{"compound": "orthorhombic Sr₂CaMgCl₈", "space_group": "Cmmm, no. 65", "system": "(100) plane strained biaxially by +1%", "method": "r2SCAN meta-GGA", "average volume per atom [Å³/atom]": 29.5}
{"compound": "cubic PbO", "space_group": "Fm-3m, no. 225", "method": "r2SCAN meta-GGA", "average volume per atom [Å³/atom]": 17.8, "experimental value": "PbO (P4/nmm): volume = 19.64 Å³/atom (diffraction)"}
{"compound": "Sn4Hg2S3Te3", "space_group": "Pm", "system": "at 1 GPa", "method": "PET-OMAD-S (machine-learned potential)", "average volume per atom [Å³/atom]": 27.9}
{"compound": "In3GaP2As2", "space_group": "Cmm2", "method": "DFT (PBEsol)", "average volume per atom [Å³/atom]": 25.3}
{"compound": "cubic WS₃", "space_group": "Pm-3m, no. 221", "system": "uniaxial strain ε = +0.5% along [111]", "method": "GFN1-xTB (tight binding)", "remark": "doubtful: the k-mesh, or the interpolation on it, may be too coarse", "average volume per atom [Å³/atom]": 25.4}
{"compound": "tetragonal Au₂Cu₃", "space_group": "I4/mmm, no. 139", "method": "r2SCAN meta-GGA", "average volume per atom [Å³/atom]": 13.9}
{"compound": "CuAgCdGeSe2Te2", "space_group": "P1", "system": "-1% uniaxial strain along [010]", "method": "DFT (PBEsol)", "average volume per atom [Å³/atom]": 26.7}
{"compound": "hexagonal Zn₃S₂Se", "space_group": "P6₃mc, no. 186", "system": "at a pressure of 6 GPa", "method": "DFT (PBEsol)", "average volume per atom [Å³/atom]": 18.9}
{"compound": "Cd2Sn2ZnSe5", "space_group": "R3m", "system": "at 4.5 GPa", "method": "r2SCAN meta-GGA", "average volume per atom [Å³/atom]": 22.3}
{"compound": "triclinic H₃Se₂", "space_group": "P1, no. 1", "system": "at a pressure of 3 GPa", "method": "r²SCAN+D3(BJ)", "average volume per atom [Å³/atom]": 14.0}
{"compound": "tetragonal MoRh₂", "space_group": "I4/mmm, no. 139", "method": "TM", "average volume per atom [Å³/atom]": 14.3}
{"compound": "rhombohedral CaS₂C₂O₆F₆", "space_group": "R-3, no. 148", "system": "(0001) plane strained biaxially by -1.2%", "method": "rev-vdW-DF2", "remark": "doubtful: the pseudopotential, basis or grid may have caused an error", "average volume per atom [Å³/atom]": 14.5}